First-principles data

Formula, Space group, System, experimental value, Method, Result
ordered InTe0.5S0.5, R-3m, -, -, MACE-MPA-0 (machine-learned potential), single-crystal elastic constant C44 19.67 GPa
α-Ti, -, -, "C44 46.7 GPa (single crystal, 300 K), Poisson's ratio 0.34 (hcp), longitudinal speed of sound 6170 m/s (293 K), transverse speed of sound 3125 m/s (298 K), Debye temperature 420 K (compiled low-temperature limit)", CHGNet 0.3.0 (machine-learned potential), single-crystal elastic constant C44 8.23 GPa; Poisson's ratio (Hill) 0.446; longitudinal sound speed in the polycrystalline material 4.542 km s⁻¹; polycrystalline transverse sound velocity 1.419 km s⁻¹; Debye temperature from elastic constants 185.5 K
ordered Ga0.5Al0.5As, P3m1, keeping the GaAlP2 lattice, -, PET-MAD-S 1.6 (machine-learned potential), single-crystal elastic constant C44 31.23 GPa; Poisson's ratio (Hill) 0.338; longitudinal sound speed in the polycrystalline material 5.776 km s⁻¹; polycrystalline transverse sound velocity 2.859 km s⁻¹; Debye temperature from elastic constants 349.4 K
EuRhPdAl9, P-6m2, -, -, SevenNet-l3i5 (machine-learned potential), single-crystal elastic constant C44 28.89 GPa; Poisson's ratio (Hill) 0.378; longitudinal sound speed in the polycrystalline material 4.943 km s⁻¹; polycrystalline transverse sound velocity 2.190 km s⁻¹; Debye temperature from elastic constants 276.6 K
Ge3C, P3m1, -, -, GFN1-xTB (tight binding), single-crystal elastic constant C44 33.63 GPa
HfCo6Si2Ge4, P-6m2, -, -, MACE-MPA-0 (machine-learned potential), single-crystal elastic constant C44 78.44 GPa
ordered Mg0.5Zn0.5S, P-4m2, -, -, MACE-MPA-0 (machine-learned potential), single-crystal elastic constant C44 33.09 GPa; Poisson's ratio (Hill) 0.331; longitudinal sound speed in the polycrystalline material 5.713 km s⁻¹; polycrystalline transverse sound velocity 2.874 km s⁻¹; Debye temperature from elastic constants 344.2 K
intermetallic Co2Ag3, R-3m, -, -, MACE-MPA-0 (machine-learned potential), single-crystal elastic constant C44 30.39 GPa; Poisson's ratio (Hill) 0.345; longitudinal sound speed in the polycrystalline material 4.235 km s⁻¹; polycrystalline transverse sound velocity 2.062 km s⁻¹; Debye temperature from elastic constants 277.7 K
Sn2CO, R-3m, -, -, SevenNet-l3i5 (machine-learned potential), single-crystal elastic constant C44 6.35 GPa; Poisson's ratio (Hill) 0.435
Fe3Co2Pt, P-3m1, -, -, MACE-MPA-0 (machine-learned potential), single-crystal elastic constant C44 57.60 GPa; Poisson's ratio (Hill) 0.361; longitudinal sound speed in the polycrystalline material 5.319 km s⁻¹; polycrystalline transverse sound velocity 2.479 km s⁻¹; Debye temperature from elastic constants 357.0 K
GeSi5C5Sn, P3m1, -, -, MACE-MPA-0 (machine-learned potential), single-crystal elastic constant C44 71.67 GPa; Poisson's ratio (Hill) 0.278; Vickers hardness (empirical model) 11.29 GPa; longitudinal sound speed in the polycrystalline material 7.557 km s⁻¹; polycrystalline transverse sound velocity 4.191 km s⁻¹; Debye temperature from elastic constants 595.1 K
intermetallic Nb7Pt6, R-3m, -, -, SevenNet-0 (machine-learned potential), single-crystal elastic constant C44 7.11 GPa; Poisson's ratio (Hill) 0.443